ScZrRuPt (F-43m) (+1% biaxial strain in the (001) plane) was studied in SOGGA, where its cell volume per atom equals 17 Å^3/atom. hexagonal AgYSi (P63mc) was studied in PET-OMAD-S (machine-learned potential), where its cell volume per atom equals 20 Å^3/atom. CoB (Pnma) (-3% biaxial strain in the (010) plane) was studied in HSEsol, where its cell volume per atom equals 7 Å^3/atom. As measured, unstrained CoB (Pnma) has a volume of 7.86 Å³/atom (diffraction). Within DFT (r2SCAN), monoclinic GeSi4C (Cm) is found to have a cell volume per atom of 17 Å^3/atom. Ta2Mo2CN (Pm) was studied in BLYP, where its cell volume per atom equals 14 Å^3/atom. orthorhombic Ir2VTaO8 (Immm) was studied in PET-OMat-S (machine-learned potential), where its cell volume per atom equals 11 Å^3/atom. monoclinic GaCdInZnSr (C2) was studied in PET-OMat-S (machine-learned potential) (remark: doubtful: it relaxed to a cell whose proportions differ from the given one's by over 8%), where its cell volume per atom equals 25 Å^3/atom. NaAlSnTe3Se (P1) was studied in DFT (r2SCAN), where its cell volume per atom equals 36 Å^3/atom.